According to DFT-PBEsol, trigonal Pt2CdB [No. 164] has an average volume per atom of 14.3 Å³ per atom.

According to DFT (r2SCAN), monoclinic AgAlGeSe2S2 [No. 5] has an effective mass of electrons of 0.26 mₑ.

According to PET-OMat-S (machine-learned potential), rhombohedral Ta3Mo3Sb2 [No. 155] has an average volume per atom of 17.6 Å³ per atom.

According to DFT-PBEsol, tetragonal CdSnAs2 (cadmium tin diarsenide) [No. 115] (+1.2% biaxial strain in the (001) plane) has a lowest optical-branch frequency at the BZ center (negative for an imaginary mode) of 41.48 cm⁻¹, an average κL at 300 K of 9.135 W/m-K, a phonon thermal conductivity perpendicular to the c-axis at 300 K of 9.724 W/m-K, a c-axis κ_lat at 300 K of 7.958 W/m-K and a lattice thermal conductivity (κxx + κyy + κzz)/3 at 300 K with one isotope per element of 9.368 W/m-K. In the lab, unstrained CdSnAs2 (chalcopyrite, I-42d) shows a thermal conductivity of 4 W/(m K) (300 K).

At the DFT (r2SCAN) level, orthorhombic Ta2O5 (tantalum(V) oxide) [No. 59] (at 5 GPa) shows a calculated smallest direct gap of 3.292 eV. When Ta2O5 (Amm2) at ambient pressure is measured, the band gap is 4.0 eV (powder, diffuse reflectance).

At the hybrid DFT (HSE06) level, trigonal Pb4Cd2Se5Te [No. 164] shows an average volume per atom of 28.0 Å³ per atom.

At the AM05 level, rhombohedral LiLaNBr [No. 160] shows a formation enthalpy of -1.50 eV atom⁻¹.

According to DFT (r2SCAN), cubic HfZr3Zn4 [No. 229] has an average volume per atom of 18.2 Å³ per atom.

At the SG4 level, AlB3N4 [P-4m2] (+2.4% biaxial strain in the (001) plane) shows an average volume per atom of 7.1 Å³ per atom.

According to DFT (r2SCAN), orthorhombic TiSi (titanium monosilicide) [No. 63] has an average volume per atom of 14.8 Å³ per atom.

According to DFT (LDA), Ge3Sb2S6 [R3m] has a mean density of states in a window of roughly ±0.4 eV centred on EF of 0.187 states/eV per atom.

At the rVV10 level, GeSb2Se4 [R-3m] (at 1.5 GPa) shows a lowest optical-branch frequency at the BZ center (negative for an imaginary mode) of 28.04 cm⁻¹.

According to MACE-MPA-0 (machine-learned potential), tetragonal CoAuSn [No. 139] has an average volume per atom of 17.6 Å³ per atom.

At the mBEEF level, cubic BaCa3Pd [No. 221] shows a formation enthalpy of -0.33 eV atom⁻¹.

At the hybrid DFT (HSE06) level, tetragonal NiAu4Cd [No. 123] shows a formation enthalpy of -0.01 eV atom⁻¹.

At the hybrid DFT (HSE06) level, orthorhombic WAlS4 [No. 65] (+1.8% shear strain between [100] and [001]) (remark: without LO-TO splitting) shows a highest optical phonon frequency at Γ of 449 cm⁻¹.

At the Stillinger-Weber (force field) level, CdTe (cadmium(II) telluride) (+2% uniaxial strain along [001]) shows an E_strain of 1.381 meV/atom and a longitudinal stress in uniaxial tension (+) or compression (−) of 0.649 GPa.

At the DFT (r2SCAN) level, monoclinic SnO2 (stannic oxide) [No. 9] shows an average volume per atom of 22.3 Å³ per atom. As measured, SnO2 (P42/mnm) has a volume of 11.92 Å³/atom (diffraction).

According to r2SCAN+D3(BJ)-ATM+SOC, tetragonal Mg3Cu4Al [No. 123] has a mean density of states in a window of roughly ±0.2 eV centred on EF of 0.251 states/eV per atom.

At the hybrid DFT (HSE06) level, antiperovskite Sr3SnO [Pm-3m] (-1.2% biaxial strain in the (001) plane) shows an E_strain of 3.335 meV/atom.

According to rVV10, monoclinic AgInSe2 (silver indium diselenide) [No. 12] has a mean density of states in a window of roughly ±0.4 eV centred on EF of 0.203 states/eV per atom.

At the DFT-PBEsol level, tetragonal Cd2ZnS2Te [No. 119] shows an average volume per atom of 25.5 Å³ per atom.

At the r2SCAN+D3(BJ) level, monoclinic Zr2SnPtSe4Te4 [No. 8] shows a mean interatomic distance between platinum and its 6 nearest neighbouring atoms of 2.671 Å and a mean interatomic distance between tin and its 6 nearest neighbouring atoms of 2.850 Å.

According to SevenNet-0 (machine-learned potential), orthorhombic TiW2Sn [No. 40] has an average volume per atom of 16.9 Å³ per atom.

At the DFT (r2SCAN) level, trigonal GaGeO3 [No. 162] (remark: doubtful) shows a c-axis κ_lat at 300 K of 22.41 W/m-K.

According to DFT (r2SCAN), LiTiRhPb [F-43m] has an εs of 35.1.

At the r2SCAN+SOC level, tetragonal LaGa6Si [No. 123] (on the lattice of LaGa6Al) (remark: doubtful) shows a mean density of states in a window of roughly ±0.2 eV centred on EF of 0.358 states/eV per atom.

According to DFT (r2SCAN), cubic Ti4O [No. 221] has a theoretical density of 4.830 g/cm3, an average nearest-neighbor distance ⟨dNN⟩ of 2.245 Å, a lattice parameter a of 4.147 Å and an average Ti-site bond length (first coordination sphere) of 2.646 Å.

At the DFT (r2SCAN) level, LaAg2Al2 [I4/mmm] shows an average volume per atom of 21.5 Å³ per atom.

At the DFT (r2SCAN) level, triclinic ZnGa2S2Te2 [No. 1] shows an average high-frequency dielectric constant of 7.314 and a polarization-averaged long-wavelength refractive index of 2.704.

According to hybrid DFT (HSE06), tetragonal BaScSiF [No. 129] (+1.5% biaxial strain in the (100) plane) (remark: without LO-TO splitting) has a highest optical phonon frequency at Γ of 317 cm⁻¹.

At the DFT (r2SCAN) level, tetragonal CaRhP [No. 109] shows a ρλ product along [001] of 33.37 10⁻¹⁶ Ω m².